DFT results

| Formula | Symmetry | Case | expt. | Method | Remark | Result |
|---|---|---|---|---|---|---|
| ordered Sn0.5Ge0.5O2 | Pmn21 | - | - | DFT (PBE) | doubtful | direction-averaged optical dielectric constant 4.860; direction-averaged n(0) 2.204 |
| WHfO5 | I4mm | at 8 GPa | - | DFT (PBE) | - | average volume per atom 18.4 Å3/atom |
| AlInSrO4 | R3m | in the CaInAlO4 lattice | - | DFT (PBE) | doubtful | mh* (harmonic average over directions) 6.159 mₑ |
| SnGeSb4Te8 | - | sheet, +4% biaxial strain in its plane | - | hybrid DFT (HSE06) | - | EA 4.67 eV |
| B2 AuZn | Pm-3m | - | volume = 16.23 Å³/atom (diffraction) | BLYP | - | average volume per atom 17.5 Å3/atom |
| MnB2 | P6/mmm | -2.4% biaxial strain in the (11-20) plane | - | DFT (PBE) | not the ground state | softest optical mode frequency at q = 0 (negative if unstable) 379.1 cm⁻¹ |
| SnBaN2C2S2Cl2 | Pm | under biaxial strain of -0.8% in the (001) plane | - | HSE06@PBE | doubtful: the step to a band edge, which was taken from another method's bands, may not hold here | theoretical VBM–CBM gap 3.36 eV |
| AlGaAsP3 | P3m1 | - | - | DFT (r2SCAN) | - | formation energy -0.20 eV per atom |
| 3C-silicon carbide | F-43m | +2% [110] uniaxial strain | - | MEAM (force field) | - | energy relative to the unstrained structure 4.233 meV atom⁻¹; uniaxial tensile stress (negative in compression) 6.550 GPa |
| SbIn2Bi3 | P-6m2 | +1.5% biaxial strain in the (10-10) plane | - | DFT (PBE) | doubtful | energy relative to the unstrained structure 1.287 meV atom⁻¹ |
| calcite lutetium borate | R-3c | - | a = 4.914, c = 16.21 Å (powder diffraction); LuBO3 (phase not stated): density = 6.9 g/cm³ | DFT (PBEsol) | - | density ρ 6.908 g/cc; mean nearest-neighbour distance 1.553 angstrom; unit cell dimension a 4.921 angstrom; unit-cell edge length c 16.08 angstrom; mean Lu-site bond distance (CN = 6) 2.230 angstrom |
| ZrHfSr2O6 | P4mm | - | - | HSE06@PBE | - | theoretical direct gap Eg,dir 5.455 eV |